Calculated properties

Q: What does HISS give for the (101̄0) facet of Y₄PdAg₂Ga [#166] (4.3 Å thick film)?
A: The calculated band gap is 0.0 eV.

Task: estimate the DFT-PBEsol result for the (101̄1) facet of Ni₄Zn [#166] (8.6 Å thick film).
Answer: work function 4.7 eV

Task: estimate the DFT-PBEsol result for an Ir substitutional on Mg in cubic Mg₂Si (substitution level 1/32) (remark: doubtful).
Answer: substitution energy 1.2 eV

Task: estimate the DFT-PBEsol result for the (111) facet of RhIn₂ [#225] (14.5 Å thick film).
Answer: work function 4.1 eV

Task: estimate the HISS result for the (100) surface of ZrAu2Al2 [P4/nmm] (4.1 Å film).
Answer: density of states within about 0.2 eV of the Fermi level 0.547 states/eV per atom

Q: What does PET-OMat-S (machine-learned potential) give for Mg₂NiAg [#225]?
A: The energy of formation is -0.2 eV/atom.

Task: estimate the DFT-r2SCAN result for TaNi₂Al₂Ge [#139].
Answer: energy of formation -0.4 eV/atom

Q: What does PET-OMat-S (machine-learned potential) give for Cr₃Si₄ [#139]?
A: The energy of formation is -0.3 eV/atom.

Task: estimate the DFT-HSE06 result for the (010) facet of MgInBr₃ [#62] (5.9 Å thick film).
Answer: ionization energy 6.8 eV

Task: estimate the DFT-r2SCAN result for an O substitutional on F (6-fold site) in Cs₂NaAuF₆ [#139] (substitution level 1/18).
Answer: net spin moment of the cell 1 μB and largest spin moment on one atom 0.675 μB

Q: What does AM05 give for MnCo₂Ge [#123]?
A: The density of states within about 0.4 eV of the Fermi level is 0.518 states/eV per atom, the spin polarisation near the Fermi level is 40.98 % and the largest spin moment on one atom is 2.959 μB.
Experiment gives MnCo2Ge (L21, Fm-3m) an ordered moment of 3.6 μB (for Mn).

Task: estimate the DFT-HSE06 result for a neutral Zr-on-Hf antisite in HfZr2TaN4 [P-6m2] (32-atom cell, from the pure elements) (remark: doubtful: it includes the strain energy of another functional's geometry).
Answer: defect formation energy -0.1 eV

Task: estimate the DFT-HSE06 result for a Ge substitutional on P (site 5 of 5) in InGa₂B₂P₅ [#160] (substitution level 1/15).
Answer: calculated gap between filled and empty levels 0.000 eV

Q: What does DFT-r2SCAN give for a neutral Pd monovacancy (site 4 of 6) in Pd₉GaSn₂ [#107] (24-atom supercell, referenced to the pure elements)?
A: The defect formation energy is 0.9 eV.

Q: What does DFT-PBEsol give for the (001) facet of MgPb₆S₇ [#12] (9.1 Å thick film)?
A: The surface energy is 0.3 J/m2.

Q: What does DFT-HSE06 give for the (001) facet of V₁₁Mo [#71] (19.0 Å thick film) (remark: doubtful: it includes the strain energy of another functional's geometry)?
A: The surface energy is 2.8 J/m2.

Q: What does MACE-MPA-0 (machine-learned potential) give for Mg2AgPd3Al4 [P1]?
A: The bulk modulus is 78 GPa.

Task: estimate the DFT-HSE06 result for UOs₂ [#194].
Answer: density of states within about 0.4 eV of the Fermi level 0.777 states/eV per atom

Task: estimate the DFT (LDA) result for the (010) facet of Sc₆SiSe₅ [#12] (17.2 Å thick film).
Answer: work function 3.1 eV

Task: estimate the optPBE-vdW result for Au₄CuSn₃ [#187].
Answer: density of states within about 0.4 eV of the Fermi level 0.392 states/eV per atom

Q: What does BEEF-vdW give for a neutral Co monovacancy in double perovskite Sr₂CoOsO₆ [#87] (40 atoms/cell)?
A: The density of states within about 0.4 eV of the Fermi level is 0.571 states/eV per atom, the spin polarisation near the Fermi level is 12.22 %, the net spin moment of the cell is 13.28 μB and the largest spin moment on one atom is 2.626 μB.

Task: estimate the DFT-HSE06 result for a Pd substitutional on Cu in Y₂ScNiCu₂Al₃ [#38] (substitution level 1/8).
Answer: density of states within about 0.4 eV of the Fermi level 0.549 states/eV per atom

Q: What does DFT-HSE06 give for the (100) facet of Sc₂MnRh₃ [#65] (8.7 Å thick film)?
A: The calculated band gap is 0.0 eV.

Task: estimate the DFT-PBEsol result for the (100) facet of Zn₂InAl₂ [#139] (5.9 Å thick film).
Answer: work function 4.4 eV

Task: estimate the rev-vdW-DF2 result for WAl [P4/nmm].
Answer: density of states within about 0.2 eV of the Fermi level 0.457 states/eV per atom and mean Fermi velocity 4.430 10⁵ m/s

Task: estimate the r²SCAN+SOC result for the (001) surface of CsF2 [I4/mmm] (17.8 Å film).
Answer: calculated band gap 0.0 eV

Task: estimate the MACE-MPA-0 (machine-learned potential) result for CoPtNi2Si5 [P3m1] (remark: without LO-TO splitting).
Answer: top optical phonon 371 cm-1

Task: estimate the DFT-r2SCAN result for Ni substituting for Au (site 2 of 2) in MoPd12Au3 [P4/mmm] (1 in 6) (remark: doubtful).
Answer: net spin moment of the cell 2.888 μB

Task: estimate the r²SCAN+D3(BJ)-ATM result for the (100) surface of ZnInNO [Pca21] (14.7 Å film).
Answer: electron affinity 4.9 eV

Q: What does DFT-r2SCAN give for the (001) facet of BaPdIn [#12] (11.4 Å thick film)?
A: The surface energy is 0.5 J/m2.

Task: estimate the DFT-r2SCAN result for black orthorhombic CsPbI₃.
Answer: energy of formation -1.4 eV/atom
In experiments on it, the formation enthalpy is -538.9 kJ/mol (solution calorimetry in DMSO).

Task: estimate the MS0 result for neutral antisite Te on the S sublattice in SnGe₂STe₂ [#156] (24 atoms/cell).
Answer: calculated widest gap near the Fermi level 0.482 eV and calculated gap between filled and empty levels 0.482 eV